We ran HSE06@PBE on ordered Ga0.5Al0.5As0.875Sb0.125 (Pm) (uniaxially strained by -1% along [001]) and found that its computed Eg^dir is 1.201 eV.

When NaVO2 (C2/m) is calculated with PBEsol, the heat of formation is -2.15 eV per atom.

When ordered Cd0.5Zn0.5S (P3m1) is calculated with r²SCAN, the computed energy gap is 1.81 eV.

We ran SCAN on Zr10Pb7 (P-31m) (remark: doubtful: it includes the strain energy of another functional's geometry) and found that its heat of formation is -0.45 eV per atom.

When BaCaW2O8 (I-4) (at 5 GPa) is calculated with PBEsol, the computed Eg^dir is 4.229 eV.

We ran PBE on ScBiAl2O6 (R3) (under uniaxial strain of +1.6% in the [0001] direction, other dimensions fixed) and found that its direction-averaged hole mass mh (harmonic mean) is 1.809 m0, its strain-induced change in total energy is 1.663 meV per atom and its uniaxial stress (tension positive) is 3.567 GPa.

When MoNb3S4Se4 (P3m1) is calculated with PBE+D3(BJ), the heat of formation is -0.95 eV per atom.

When ceria (CeO2) (Fm-3m) (ε_biax = -2% in the (111) plane) is calculated with LDA, the computed energy gap is 1.98 eV. As measured, unstrained CeO2 (Fm-3m) has a band gap of 3.2 eV (approximate value).

When Ni3Cu5 (P2/m) (+1.5% biaxial strain in the (010) plane) is calculated with revPBE (remark: doubtful), the DOS near EF (about ±0.2 eV) is 0.923 states/eV per atom.

We ran PBE on Mg6ZnO7 (R-3m) and found that its direction-averaged hole mass mh (harmonic mean) is 1.727 m0.

When Hf5ZrCN5 (Cm) (uniaxially strained by -2.4% along [001]) is calculated with PET-OMat-S (machine-learned potential), the volume per atom is 11.8 Å^3/atom.

When WMo3 (P2/m) is calculated with AM05, the volume per atom is 15.4 Å^3/atom.

We ran LDA on Si (Ia-3) (ε_biax = +3% in the (001) plane) and found that its strain-induced change in total energy is 18.84 meV per atom and its mean in-plane stress σ∥ (positive = tensile) is 5.693 GPa.

When V2NbCN2 (Pm) is calculated with PBEsol, the calculated density is 6.447 g/cm3, the mean NN distance is 1.956 Å, the a-axis length is 4.961 Å, the lattice constant b is 2.785 Å, the lattice parameter c is 5.029 Å and the angle β between the conventional lattice vectors a and c is 119.5 °.

When YGa2N3 (P-3m1) (on the lattice of YSc2N3) is calculated with r²SCAN+rVV10, the average electron effective mass is 0.28 m0.

We ran PET-MAD-S 1.6+D3(BJ) (machine-learned potential) on ordered Ga0.625Al0.375S (P3m1) (remark: without LO-TO splitting) and found that its highest phonon wavenumber at q = 0 (without LO–TO splitting) is 445 cm⁻¹.

When ordered Mg0.5Zn0.5O (P3m1) (under uniaxial strain of +3% in the [0001] direction, other dimensions fixed) is calculated with HSE06@PBE, the computed energy gap is 3.45 eV. In experiments on Mg0.5Zn0.5O (alloy, P63mc), the band gap is 4.5 eV (film).

We ran SevenNet-l3i5 (machine-learned potential) on BaSrHfPbO6 (F-43m) (remark: without LO-TO splitting) and found that its highest phonon wavenumber at q = 0 (without LO–TO splitting) is 751 cm⁻¹.

When rock-salt BaSe (Fm-3m) (at 2 GPa) is calculated with PBEsol, the melting temperature is 2378 K. In experiments on BaSe (Fm-3m) at ambient pressure, the melting point is 2053 K (phase diagram).

When Pd (Fm-3m) is calculated with LDA, the volume per atom is 14.2 Å^3/atom. In the lab, it shows a volume of 14.71 Å³/atom (diffraction).

We ran PBE on InGa3N4 (Pm) and found that its computed Eg^dir is 0.825 eV. Experimentally, InGa3N4 (alloy, P63mc) has a band gap of 2.55 eV (film, 105 nm, 295 K, optical transmission).

When Sn5Ge3Pb2 (Cm) is calculated with PBEsol, the heat of formation is 0.12 eV per atom.

We ran PBE+D4 on paraguanajuatite (Bi2Se3) and found that its lowest optical phonon frequency at Γ (imaginary shown as negative) is 43.50 cm⁻¹.

We ran PBE on CrMnS2 (Imm2) and found that its volume per atom is 15.6 Å^3/atom.

When ordered Hg0.5Zn0.5S0.875Se0.125 (P3m1) (uniaxially strained by -3% along [0001]) is calculated with PBE (remark: without LO-TO splitting), the highest phonon wavenumber at q = 0 (without LO–TO splitting) is 322 cm⁻¹.

When an atomically thin sheet of ordered ZrS0.5Se1.5 is calculated with PBE, the conduction band minimum below the vacuum level is 5.20 eV.

When NiGe2 (Cmce) (+1% biaxial strain in the (001) plane) is calculated with SevenNet-0 (machine-learned potential), the volume per atom is 15.4 Å^3/atom.

When Nb2TiVSe8 (C2/m) (+1.5% biaxial strain parallel to (001), zero out-of-plane strain) is calculated with r²SCAN, the net magnetic moment μ is 0.22 μ_B/atom.

We ran LDA on HfSnSi2O8 (I-4m2) and found that its computed energy gap is 2.52 eV.

When ordered K0.5Li0.5NbO3 (R3) is calculated with WC, the heat of formation is -2.65 eV per atom.

We ran PET-MAD-S 1.6 (machine-learned potential) on ordered Ga0.5In0.5P0.5Sb0.5 (R3m) (uniaxially strained by -0.8% along [0001]) and found that its lowest optical phonon frequency at Γ (imaginary shown as negative) is 50.27 cm⁻¹.

We ran PBEsol on K2TaCl6 (Fm-3m) (at 0.5 GPa) and found that its a-axis length is 9.687 Å, its calculated density is 3.448 g/cm3, its mean NN distance is 2.617 Å, its minimum first-shell distance around Ta is 2.386 Å, its longest Ta bond length in the first coordination shell is 2.386 Å and its (V − V0)/V0 is -2.875 %. In the lab, K2TaCl6 (cubic K2PtCl6-type, Fm-3m) at ambient pressure shows a = 9.979 Å (300 K, powder XRD). In the lab, K2TaCl6 (phase not stated) at ambient pressure shows a density of 3.017 g/cm³.